Calculated properties

Ta2GeTe (space group Imm2), -3% biaxial strain in the (010) plane by PBE -> N(E) within ~0.2 eV of E_F 0.242 states/eV per atom, Fermi velocity averaged over the Fermi surface 3.451 10⁵ m/s, E_strained − E_unstrained 25.58 meV/atom, half-trace of the in-plane stress tensor (compression negative) -7.040 GPa
YLuO3 (space group #156), (0001)-plane biaxial strain: +3% by CHGNet 0.3.0 (machine-learned potential) -> E_strained − E_unstrained 16.87 meV/atom, half-trace of the in-plane stress tensor (compression negative) 6.639 GPa
TiCu (space group P4/nmm), -3% biaxial strain in the (001) plane by PET-MAD-S 1.6 (machine-learned potential) (remark: without LO-TO splitting) -> highest optical phonon frequency at Γ 304 cm⁻¹
Co2Ni3Cu2 (space group R3m), -3% biaxial strain in the (0001) plane by PBE -> lattice parameter a 2.426 Å, unit-cell parameter c 44.10 Å, ρ 9.332 g/cm^3, mean NN distance 2.426 Å, shortest center-to-vertex distance in the Cu coordination polyhedron 2.426 Å, longest Cu–neighbour distance in the first coordination sphere 2.590 Å
Ca2CuFeO4 (space group #123), (001)-plane biaxial strain: +3.6% by PBEsol -> volume 12.3 Å^3/atom
B4 magnesia, (11-20)-plane biaxial strain: -3% by vdW-DF -> E_strained − E_unstrained 9.958 meV/atom, half-trace of the in-plane stress tensor (compression negative) -3.995 GPa
lutetium oxysulfide (space group #164) by PBE -> calculated smallest direct gap 3.144 eV [lab value: band gap 4.48 eV (powder, diffuse reflectance)]
TiSeTe, 2D sheet by PBE (remark: doubtful) -> E_vac − E_F 4.82 eV
chromium mononitride (space group #139), (001)-plane biaxial strain: +1.2% by LDA -> lattice parameter a 2.878 Å, unit-cell parameter c 3.995 Å, ρ 6.625 g/cm^3, mean NN distance 1.997 Å, shortest center-to-vertex distance in the N coordination polyhedron 1.997 Å, longest N–neighbour distance in the first coordination sphere 2.035 Å [lab value: unstrained CrN (B1, Fm-3m): density 6.1 g/cm³ (X-ray density)]
rhombohedral arsenic, +2.4% axial strain in the [1-100] direction by SevenNet-l3i5+D3(BJ) (machine-learned potential) -> volume 21.3 Å^3/atom [lab value: unstrained As (R-3m): volume 21.33 Å³/atom (78 K, diffraction)]
ZrSn3O8 (space group #3) by MACE-MPA-0 (machine-learned potential) -> volume 12.5 Å^3/atom
In5GaSe6, 2D sheet, strained +3% along both in-plane axes by HSE06 -> calculated smallest direct gap 2.049 eV
Sb2SSeI2 (space group Pmn21), -3% biaxial strain in the (001) plane by r2SCAN+D3(BJ) -> calculated smallest direct gap 1.712 eV
HfZr3Ti2N6 (space group Amm2) by r²SCAN -> longest N–neighbour distance in the first coordination sphere 2.371 Å
MgCd2Zn3O6 (space group Cm), +3% uniaxial strain along [001], other dimensions held by MACE-MPA-0 (machine-learned potential) -> E_strained − E_unstrained 5.624 meV/atom, σ (uniaxial, tension positive) 4.308 GPa
WNb (space group #221), 4 GPa by PBE -> volume 16.7 Å^3/atom
titanium arsenide (space group #194) by r²SCAN -> DOS at the Fermi level 0.667 states/eV per atom, near-E_F spin polarization 8.64 %, largest on-site spin moment 0.469 Bohr magnetons
Sr2HfGeO6 (space group #225) by r²SCAN -> formation energy -3.15 eV atom⁻¹
MoCoZn2 (space group #123), +4.5% shear, axes [001] and [110] by MACE-MPA-0 (machine-learned potential) -> E_strained − E_unstrained 7.935 meV/atom, shearing stress 4.150 GPa
SrSbSe2F (space group #129), (001)-plane biaxial strain: +2.4% by r2SCAN+D3(BJ) -> volume 24.5 Å^3/atom
LaScO3 (space group P3m1) by LDA (remark: doubtful: the cell is unstable against strain in DFT) -> second-order elastic constant C11 212.8 GPa, second-order elastic constant C12 171.5 GPa, second-order elastic constant C13 95.80 GPa, second-order elastic constant C33 163.1 GPa, second-order elastic constant C44 75.07 GPa
Ni5Ga3 (space group Cmmm) by MACE-MPA-0 (machine-learned potential) -> formation energy -0.37 eV atom⁻¹
BaPbTi2O6 (space group #25) by SevenNet-0 (machine-learned potential) -> formation energy -2.75 eV atom⁻¹
HfZr4O10 (space group I4/m), +1% biaxial strain in the (100) plane by PBE (remark: without LO-TO splitting) -> highest optical phonon frequency at Γ 630 cm⁻¹
InGaAl8As10 (space group Cm), +2% biaxial strain in the (100) plane, other dimensions held by HSE06@PBE -> calculated energy band gap 1.58 eV
LaVMo2 (space group #10), in the HfVMo2 lattice by PBEsol -> lowest zone-center optical phonon frequency (negative if imaginary) 88.25 cm⁻¹
ordered Mg0.2Zn0.8S (space group #160), +3% equibiaxial strain in (0001), other strain components zero by r²SCAN -> calculated energy band gap 2.53 eV
15R-zinc sulphide (space group #160), initial structure: R3m, variant 2 by LDA -> volume 18.6 Å^3/atom [lab value: volume 19.85 Å³/atom (15-layer polytype, diffraction)]
InGaS3 (space group #161) by HSE06@PBE (remark: doubtful: the step to a band edge, which was taken from another method's bands, may not hold here) -> calculated smallest direct gap 1.073 eV [lab value: InGaS3 (P61): band gap 2.73 eV (imaging spectroscopic ellipsometry)]
α-cristobalite SiO2 (space group P41212) by LDA -> volume 14.1 Å^3/atom [lab value: volume 14.11 Å³/atom (10 K, diffraction)]
ordered GeS0.5Se0.5, 2D sheet, strained +1.2% along both in-plane axes by HSE06@PBE -> EA 3.19 eV
NiTi (space group #11) by RPBE -> N(E) within ~0.2 eV of E_F 0.795 states/eV per atom, Fermi velocity averaged over the Fermi surface 1.891 10⁵ m/s